DFT-PBEsol gives barium chromate(VI) [I4_1/amd] a bulk modulus of 53 GPa. In the lab, BaCrO4 (Pnma) shows a bulk modulus of 53.3 GPa (powder, synchrotron X-ray diffraction in a diamond-anvil cell with helium).
DFT (LDA) gives Zr4AlGe7 [C2] a density of states within about 0.4 eV of the Fermi level of 0.238 states/eV per atom.
r2SCAN+SOC predicts that CsAgCl3 [I4/mmm] has a density of states within about 0.4 eV of the Fermi level of 0.220 states/eV per atom.
DFT-PBEsol gives HgTlCl [P4/nmm] a shear modulus (Hill average) of 7.48 GPa, a Young's modulus (Hill average) of 20.34 GPa, an elastic constant C11 of 35.55 GPa, an elastic constant C12 of 29.13 GPa, an elastic constant C13 of 14.68 GPa and an elastic constant C33 of 32.60 GPa.
DFT (r2SCAN) predicts that v(As)^{0} (site 2 of 3) in Y6PAs5 [C2/m] (supercell size: 36 atoms) has a mean outward shift of the defect site's first shell of neighbours of 0.056 Å and a largest shift of a host atom of 0.070 Å.
SevenNet-l3i5+D3(BJ) (machine-learned potential) predicts that TeP2O6F2 [P-3] has an energy of formation of -1.98 eV/atom.
DFT (r2SCAN) predicts that the (001) surface of Rh2In9 [P21/c] (9.7 Å film) has a mean distance to the nearest neighbour of 2.702 Å, a distance between the film's outermost nuclei of 9.754 Å and a shortest distance between two atoms of 2.616 Å.
hybrid DFT (HSE06) predicts that CsBrF [I4/mmm] has an elastic constant C44 of 4.28 GPa, a Poisson's ratio (Hill average) of 0.326, a longitudinal speed of sound in a polycrystal of 2.527 km/s, a transverse speed of sound in a polycrystal of 1.283 km/s and an elastic Debye temperature of 135.2 K.
hybrid DFT (HSE06) predicts that Cd(Ga) (site 1 of 3) in La4Ga3Sn [Pmm2] (1 out of 12) has a density of states within about 0.4 eV of the Fermi level of 0.739 states/eV per atom.
r2SCAN+rVV10 gives v(Ti)^{0} (site 3 of 3) in Ti4Ni2P3 [Amm2] (supercell size: 36 atoms) a density of states within about 0.4 eV of the Fermi level of 0.588 states/eV per atom.
DFT (r2SCAN) gives P substituting for Ge (next to 2 Ge and 2 Si) in Sn2SiGe3 [Pmm2] (1 in 12) a density of states within about 0.4 eV of the Fermi level of 0.176 states/eV per atom.
hybrid DFT (HSE06) predicts that v(Ta)^{0} in TaSn2 [I4/mcm] (supercell size: 24 atoms, chemical potential limit: Sn-rich) (remark: doubtful: it includes the strain energy of another functional's geometry) has a defect formation energy of 1.43 eV.